DFT results

According to r2SCAN meta-GGA, GaNaCl3Br (No. 8) (uniaxial strain ε = -1.2% along [010]) has a mean atomic volume of 30 Å³ per atom.
According to PET-OMat-S (machine-learned potential), NiVO4 (P2/c) (at 6 GPa) has a mean atomic volume of 10 Å³ per atom.
According to DFT (PBEsol), In2GeS4 (No. 119) (at a pressure of 2 GPa) has a mean atomic volume of 20 Å³ per atom.
According to PET-OMAD-S (machine-learned potential), Sn2InAg12 (No. 87) has a mean atomic volume of 18 Å³ per atom.
At the r2SCAN meta-GGA level, dimanganese boride (No. 140) (uniaxial strain ε = +3% along [100]) shows a mean atomic volume of 9 Å³ per atom. When unstrained Mn2B (I4/mcm) is measured, the volume is 9.29 Å³/atom (diffraction).
According to r2SCAN meta-GGA, Sn2GePb (No. 187) (biaxial ε_∥ = +0.8%, (10-10) plane) has a mean atomic volume of 34 Å³ per atom.
At the DFT (PBEsol) level, Au2Pd9W (No. 139) shows a mean atomic volume of 15 Å³ per atom.
At the HSE06 hybrid DFT level, CsCl-type CuPd shows a mean atomic volume of 14 Å³ per atom. Experiment gives it a volume of 13.34 Å³/atom (diffraction).